Simulation summary

crystal & space group & case & functional & remark & result & observed \\
\hline
WMo & Cmmm & - & AM05 & - & bulk elastic modulus 305 GPa & - \\
Co$_{2}$Li$_{11}$ intermetallic & I-43m & - & DFT (PBEsol) & not the ground state & calculated band-gap energy 0.00 eV & - \\
Al$_{4}$Te$_{2}$SeS & P3m1, No. 156 & +1.6% equibiaxial strain in (0001) & PBE+D3(BJ) & - & calculated band-gap energy 0.83 eV & - \\
ScZn2Ge2 & I4/mmm & - & DFT (PBEsol) & - & D(E) averaged from about 0.2 eV below to about 0.2 eV above E$_{F}$ 0.327 states/eV per atom & - \\
ZnGaAlSe4 & I-4 & at 0.5 GPa & DFT (PBEsol) & - & average volume per atom 23.3 Å^3/atom & - \\
beta-LiAl & Fd-3m & - & DFT (PBEsol) & - & bulk elastic modulus 50 GPa & - \\
Hf4CN3 & I4/mmm & at 12 GPa & MACE-MPA-0 (machine-learned potential) & - & average volume per atom 11.3 Å^3/atom & - \\
ZrFe6Ge6 & P6/mmm & -1.2% biaxial strain in the (11-20) plane & DFT (PBEsol) & - & average volume per atom 12.8 Å^3/atom & unstrained ZrFe6Ge6 (P6/mmm): volume 13.59 Å³/atom (diffraction) \\